## Al4Cu2Ti(11-20) (R3m), 7.0 Å film
DFT (r2SCAN) results
mean NN distance: 2.586 Å
film thickness measured between the outermost atomic centers: 5.697 Å
minimum interatomic distance: 2.399 Å

## MgPt2Ga (Fmmm)
DFT-PBEsol results
Debye characteristic temperature from elastic data: 309.6 K

## Zr2HfS6(11-20) (P-3m1), 4.7 Å film
hybrid DFT (HSE06) results
ionization potential (IP): 5.7 eV

## wurtzite ZnTe (P63mc), Sc substituting for Zn, 1 in 18
hybrid DFT (HSE06) results
calculated maximum bandgap in the neighbourhood of the Fermi energy: 1.975 eV
calculated gap between the highest occupied and lowest unoccupied levels: 0.081 eV
largest local spin magnetic moment μ_spin: 0.640 Bohr magnetons
experimental value: ZnTe (P63mc): band gap 2.3 eV (nanostructure, micro-photoluminescence of single nanowires at room temperature)

## NiPt5(010) (Cmmm), 17.4 Å film
optB86b-vdW results
calculated energy band gap: 0.0 eV

## Pd9MnTi2 (P4/mmm), Re-for-Mn substitution, 1 in 4
DFT (r2SCAN) results
substitutional energy: 2.2 eV

## HfTa2AlC4 (P1)
DFT (r2SCAN) results
volume: 11 Å³ per atom

## Pb3SnSe2Te2 (Fmm2)
PBE0 results
calculated energy band gap: 1.1 eV

## InGeTe (R-3m), sheet, 2 layers
rVV10 results
energy of cleavage: 0.4 J/m^2

## ZrPd5In4 (P4/mmm)
PET-OMat-S (machine-learned potential) results
lowest zone-center optical phonon frequency (negative if imaginary): 33.97 cm^-1

## Al4Ga2P5Se (Cm), far pair
GFN1-xTB (tight binding) results
pair association energy (negative favors association): -0.087 eV

## CuZr8(001) (I4/mmm), 6.3 Å film
DFT-PBEsol results
calculated energy band gap: 0.0 eV

## MgHgZn2Se4 (I-42m)
PET-OMat-S+D3(BJ) (machine-learned potential) results
incompressibility: 55 GPa

## Ca2WO5 (C2)
mBEEF results
average electron effective mass: 3.32 mₑ

## ordered Zr2Ta0.5Nb0.5Si2 (P4/m)
DFT-PBEsol results
formation energy per atom: -0.9 eV/atom

## Ti2FeSi2(010) (C2/m), 7.5 Å film
PET-OMat-S (machine-learned potential) results
surface energy σ: 2.3 J/m^2